Na2MnSnCl6 (space group R3) by HISS -> calculated E_gap 4.4 eV
TaV2 (space group I4/mmm) by HSE06 -> calculated E_gap 0.0 eV [experimental value: TaV2 (C-15, Fd-3m): band gap = 0 eV (a metal, no gap)]
Ba2BiNbO6 (space group R-3) by HSE06 -> calculated E_gap 3.2 eV [experimental value: Ba2BiNbO6 (double perovskite, R-3): band gap = 2.8 eV (film, 300 K, UV-vis-NIR absorption)]
SrLaCuIn (space group F-43m) by LDA+SOC -> calculated E_gap 0.0 eV